DFT results

We ran Boltzmann equation in r2SCAN on ZnAl2Te4 (space group I-4) and found that its fraction of the phonon thermal conductivity carried by interband tunneling at 300 K (r2SCAN BTE) is 0.59 %, its highest-to-lowest directional ratio of lattice thermal conductivity κl at 300 K obtained by solving the BTE with r2SCAN force constants is 1.10, its lattice contribution to the thermal conductivity along the least conducting axis at 300 K, calculated by solving the BTE with the r²SCAN functional is 6.01 W m-1 K-1, its average phonon linewidth-to-frequency ratio at 300 K from the Boltzmann transport equation with r2SCAN is 0.73 % and its lattice thermal conductivity (κxx + κyy + κzz)/3 at 300 K in r2SCAN is 6.2 W m-1 K-1.

When α-V2O5 (space group Pmmn) is calculated with r2SCAN+U with independent particles and r2SCAN+U's gap, at 589 nm, the refractive-index anisotropy Δn at 589 nm (when below the direct energy gap) is 0.207 and the sub-direct-gap refractive index n(589 nm) is 2.62.

When the (114) surface of magnesium platinum germanide MgPt7Ge2 (space group I4/mmm) is calculated with DFT (r2SCAN), the vacuum work function is 5.00 eV.

When PtIn6Ge2O9 (space group Fm-3m) is calculated with HSE06 with spin-orbit coupling, the m*_DOS,e (n side) is 0.78 m₀ and the calculated smallest vertical gap relative to the band gap Eg is 0.08 eV.

We ran r2SCAN+rVV10 on the (001) surface of potassium magnesium arsenide KMgAs (space group P4/nmm) and found that its specific surface energy is 0.25 J/m^2.

When the zinc cobalt tantalum oxide Zn2CoTa2O8 (space group C2/c) is calculated with hybrid DFT (HSE06), the E_form is -2.30 eV/atom.

When NaSbTe2 (space group R-3m) is calculated with DFT (r2SCAN), the shear modulus G is 19 GPa and the Young's modulus is 47 GPa.

When CoMoTeO6 (space group P21212) is calculated with r2SCAN+U+rVV10, the maximum on-site magnetic moment is 2.61 μ_B, the saturation magnetic polarisation Js is 0.00 T and the ferromagnetic stabilization energy relative to the lowest competing magnetic order is -12 meV per magnetic atom. Measurements on it find an ordered moment of 3.444 μB (single crystal, for Co, 5 K, single-crystal neutron diffraction).

We ran r2SCAN+rVV10 on SrAu2SiSe4 (space group I222) and found that its E_form is -0.78 eV/atom.

When Ba2HfTiO6 (space group Fm-3m) is calculated with hybrid DFT (HSE06), the calculated electronic band gap is 4.03 eV. In the lab, BaHf0.5Ti0.5O3 (alloy, amorphous) shows an optical gap of 4.6 eV (film, spectroscopic ellipsometry).

When Sc3SeS2 (space group P-3m1) is calculated with DFT (r2SCAN), the polarised reflectance contrast ΔR at 555 nm is 5 points.

We ran Boltzmann equation in r2SCAN+rVV10 on chalcopyrite AgGaSe2 (space group I-42d) and found that its fraction of the phonon thermal conductivity carried by interband tunneling at 300 K (r2SCAN BTE) is 20.03 %, its highest-to-lowest directional ratio of lattice thermal conductivity κl at 300 K obtained by solving the BTE with r2SCAN force constants is 1.14, its lattice contribution to the thermal conductivity along the least conducting axis at 300 K, calculated by solving the BTE with the r²SCAN functional is 0.61 W m-1 K-1, its average phonon linewidth-to-frequency ratio at 300 K from the Boltzmann transport equation with r2SCAN is 5.53 % and its average κL at 300 K (BTE, r2SCAN) is 0.67 W m-1 K-1. When it is measured, the thermal conductivity is 1.1 W/(m K) (chalcopyrite, single crystal).

We ran DFT (r2SCAN) on Sr4OF6 (space group P42/nmc) and found that its crystallographic density Dx is 4.13 g cm⁻³, its E_hull (compound itself excluded from the hull) is 36 meV/atom and its cohesive energy per atom is 5.37 eV/atom.

When the Zr-Nb-Rh compound Zr2Nb2Rh (space group I4/mmm) is calculated with DFT (r2SCAN), the rms electron velocity at the Fermi level is 3.94 10⁵ m/s, the ωp (E ∥ a) is 5.19 eV, the plasma frequency along the b axis is 5.19 eV and the plasma frequency for light polarized along c is 3.02 eV.

When Ge3TeSe2 (space group P-3m1) is calculated with r2SCAN+rVV10, the crystallographic density Dx is 5.51 g cm⁻³, the E_hull (compound itself excluded from the hull) is 20 meV/atom, the cohesive energy per atom is 3.50 eV/atom and the DOS at the Fermi level is 0.08 per eV per atom.

We ran HSE06+D3 on Ga2SiTe (space group I-42d) and found that its calculated Eg^dir is 1.52 eV, its crystallographic density Dx is 4.92 g cm⁻³ and its E_hull (compound itself excluded from the hull) is 37 meV/atom.

When Sr2SnBi2 (space group Immm) is calculated with r2SCAN+rVV10, the magnetization M is 0.00 μB/atom.

We ran hybrid DFT (HSE06) on CuSi2P3 (space group Cc) and found that its cell volume per atom is 17.9 Å³/atom.

We ran hybrid DFT (HSE06) on GaSiTe (space group R-3m) and found that its calculated Eg^dir is 1.71 eV and its calculated band gap including spin-orbit coupling is 1.29 eV.

We ran r2SCAN+rVV10 on Bi4O4Se3 (space group Amm2) and found that its E_form is -0.96 eV/atom.

When ordered Mg0.25Hg0.75Se (space group P-43m) is calculated with Boltzmann equation in r2SCAN+rVV10, the average phonon linewidth-to-frequency ratio at 300 K from the Boltzmann transport equation with r2SCAN is 11.58 %.

We ran DFT (r2SCAN) on the calcium gallium germanide Ca2Ga3Ge (space group P3m1) and found that its shear modulus G is 41 GPa and its Young's modulus is 99 GPa.

When the lanthanum gold oxide LaAuO3 (space group Pbcm) (temperature: 300, mass of: Au, mass: 79.0) is calculated with Boltzmann equation in the hybrid HSE06, with Au's mass set to 79, the off-diagonal share of the phonon thermal conductivity at 300 K in an HSE06 BTE calculation with the mass of one atomic species changed is 4.99 %, the Γ_4ph/Γ_total of heat-carrying modes (300 K, BTE, HSE06, modified mass for one element) is 3.9 %, the phonon mean free path at 50% cumulative lattice thermal conductivity at 300 K (BTE, HSE06, one element's mass changed) is 50.3 nm, the lattice thermal conductivity along the a axis at 300 K from the Boltzmann transport equation using HSE06, with the mass of one element altered is 5.54 W m-1 K-1, the BTE-calculated LTC along the b axis at 300 K using the HSE06 hybrid functional with one element assigned a different mass is 4.79 W m-1 K-1 and the lattice thermal conductivity along the c axis at 300 K (BTE, HSE06) with the atomic mass of one element altered is 8.21 W m-1 K-1.

When the Zn-Al compound ZnAl5 (space group P4/mmm) is calculated with vdW-DF3-opt2, the E_form is 0.01 eV/atom.

We ran r2SCAN+rVV10 on HgCdAsBr (space group Pmma) and found that its crystallographic density Dx is 6.38 g cm⁻³ and its cohesive energy per atom is 2.07 eV/atom.

We ran r2SCAN+rVV10 on Ag2GaBO4 (space group I-4) and found that its shear modulus G is 31 GPa and its Young's modulus is 86 GPa.

We ran r2SCAN with independent particles and HSE06's gap, at 589 nm on CaSn(BO3)2 (space group R-3) and found that its refractive-index anisotropy Δn at 589 nm (when below the direct energy gap) is 0.075 and its sub-direct-gap refractive index n(589 nm) is 1.74.

We ran Boltzmann equation in r2SCAN on the yttrium tungsten oxide Y6WO12 (space group R-3) and found that its fraction of the phonon thermal conductivity carried by interband tunneling at 300 K (r2SCAN BTE) is 11.86 %, its highest-to-lowest directional ratio of lattice thermal conductivity κl at 300 K obtained by solving the BTE with r2SCAN force constants is 1.33, its lattice contribution to the thermal conductivity along the least conducting axis at 300 K, calculated by solving the BTE with the r²SCAN functional is 4.06 W m-1 K-1, its mean phonon Γ/ω (r2SCAN, 300 K) is 2.5 % and its average κL at 300 K (BTE, r2SCAN) is 4.51 W m-1 K-1.

When the bismuth indium telluride Bi3InTe6 (space group Cm) is calculated with r2SCAN+rVV10, the E_form is -0.29 eV/atom.

We ran hybrid DFT (HSE06) on kesterite Cu2ZnSnSe4 and found that its calculated Eg^dir is 0.78 eV. Experiment gives it a band gap of 1.0 eV (tetragonal).

When CrVO4-type TiPO4 (space group Cmcm) (gap: HSE06, wavelength: 193, thickness: 500) is calculated with r2SCAN+U with independent particles and HSE06's gap, where absorption reaches 1 per μm (remark: by direct transitions alone, 0.21 eV above the indirect gap), the photon energy at which the absorption coefficient reaches 1 μm⁻¹ is 3.45 eV.

We ran DFT (r2SCAN) on α-B2O3 (space group P3121) (remark: without LO-TO splitting) and found that its top zone-centre optical mode is 1477 cm^-1.